Calculated properties

1. monoclinic ordered Ca2AsCl0.5Br0.5 [P2/m]: HSE12s volume 27.9 Å³ per atom
2. β-GaSe [P63/mmc]: r2SCAN+D4 volume 24.8 Å³ per atom [lab value: volume = 24.24 Å³/atom (diffraction)]